Simulation summary

When cubic NbScSr₂O₆ (space group Fm3̄m) is calculated with HSE, the calculated energy gap is 4.33 eV.
We ran HISS on Gd2O2S (space group P-3m1) (on the lattice of Er2O2S) and found that its calculated energy gap is 4.42 eV. In experiments on unstrained Gd2O2S (P-3m1), the optical gap is 4.6 eV (roughly, at an unstated temperature).
When orthorhombic ZrGeO₄ (space group Pmn2₁) (on the lattice of TiGeO4) is calculated with HSE, the calculated energy gap is 4.52 eV.
When hexagonal PtLi₅ (space group P6̄2m) is calculated with LDA, the calculated energy gap is 0.00 eV.
We ran GGA-PBEsol on monoclinic Al₂Ag₂Mg (space group C2/m) (at 1.5 GPa) and found that its calculated energy gap is 0.00 eV.
When orthorhombic GaZnMn₂Ge₂ (space group Cmcm) is calculated with vdW-DF-cx, the calculated energy gap is 0.00 eV.
When YAuZn2Ge (space group I4mm) is calculated with GGA-PBEsol, the calculated energy gap is 0.00 eV.
When cubic TiNH (space group F4̄3m) (+3% shear strain between [001] and [110]) is calculated with HSE, the calculated energy gap is 1.27 eV.